Simulation summary

Calculations on an atomically thin sheet of WMoS3Te (space group Pm) (1 layer) with HSE06+D3 yield a calculated smallest direct gap of 1.988 eV. Calculations on perovskite BiRhO3 with HSE06 hybrid DFT yield a calculated band gap of 1.71 eV. In experiments on it, the band gap is 1.3 eV (powder, diffuse reflectance). With HSE06 hybrid DFT, we obtain for the (100) surface plane of AcOCl (space group P4/nmm) (4.2 Å film) a calculated band gap of 5.57 eV. With DFT-LDA, we obtain for the neutral Se vacancy in a sheet of HfVS2Se2 (36-atom cell) a density of states within about 0.4 eV of the Fermi level of 0.469 states/eV per atom, a spin polarisation near the Fermi level of 33.71 %, a net spin moment of the cell of 6.303 μB and a largest spin moment on one atom of 1.279 μB. Calculations on the (0001) surface of Ir2In3 (space group P-3m1) (5.5 Å film) with HISS (remark: doubtful) yield a work function of 4.67 eV. Calculations on the (001) surface plane of Sr2P (strontium phosphide) (space group Fd-3m) (12.5 Å film) with DFT (PBEsol) yield a density of states within about 0.2 eV of the Fermi level of 0.540 states/eV per atom. Calculations on a neutral Ni-on-B antisite defect in LaNi3GaB (lanthanum nickel gallium boride) (space group P-31m) (36-atom cell) with DFT (PBEsol) yield a density of states within about 0.4 eV of the Fermi level of 0.629 states/eV per atom. With HSE06 hybrid DFT, we obtain for the neutral Ag vacancy (next to 8 Ag, 1 Mg and 3 Y) in Mg-Y-Ag compound MgYAg6 (space group C2/m) (32-atom cell, from the pure elements) (remark: doubtful: it includes the strain energy of another functional's geometry) a formation energy of 0.77 eV. With M08-HX, we obtain for substitutional Pb on the Tl site (site 2 of 2) in SrTl2SnCl6 (strontium thallium tin chloride) (space group R3) (1 in 8) (remark: doubtful) a calculated widest gap near the Fermi level of 3.523 eV. Calculations on the (100) surface plane of Cd4HgSe5 (cadmium mercury selenide) (space group I-4m2) (6.5 Å film) with DFT-LDA yield a calculated band gap of 1.34 eV. Calculations on a neutral P vacancy (site 1 of 4) in Al4P3As (space group Amm2) (32-atom cell) with r²SCAN+D4 (remark: doubtful) yield a net spin moment of the cell of 1 μB. With r2SCAN meta-GGA, we obtain for Mg2BiSbN4 (space group Pmn2_1) (remark: doubtful) a hole mass (harmonic mean over directions) of 0.917 m_e.